DFT results

formula & symmetry & case & functional & remark & result & measured \\
\hline
R-Nb$_2$O$_5$ & - & (100) slab, slab thickness = 12.9 Å & PBE & - & mean distance to the nearest neighbour 1.850 Å; distance between the film's outermost nuclei 11.04 Å; shortest distance between two atoms 1.758 Å & - \\
InAl$_2$SbAs$_2$ & Imm2, #44 & (100) slab, slab thickness = 4.2 Å & LDA & - & ionization potential 5.27 eV & - \\
InAlPAs & Pmn2$_1$, #31 & - & PBEsol & - & shear modulus (Hill average) 33.88 GPa; Young's modulus (Hill average) 87.39 GPa & - \\
alpha-MoSi$_2$ & - & - & PBE & - & volume 13.6 Å³/atom & volume 13.42 Å³/atom (diffraction) \\
Ni3Al4 & C2/m & (110) surface, 3.6 Å film & PBEsol & - & density of states within about 0.2 eV of the Fermi level 0.634 states/eV per atom & - \\
BiSbSe2Te & R3m & sheet, 2 layers & HSE03 & doubtful: the run may have ended in a false, metastable or unconverged electronic or spin state & electron affinity 4.77 eV & - \\
WCoSi & Pnma, #62 & (100) slab, slab thickness = 9.0 Å & PBE & - & density of states within about 0.2 eV of the Fermi level 0.930 states/eV per atom & - \\
antiperovskite Sc$_3$SnC & - & - & PBEsol & - & lattice constant a 4.484 Å & a = 4.516 Å (cubic antiperovskite) \\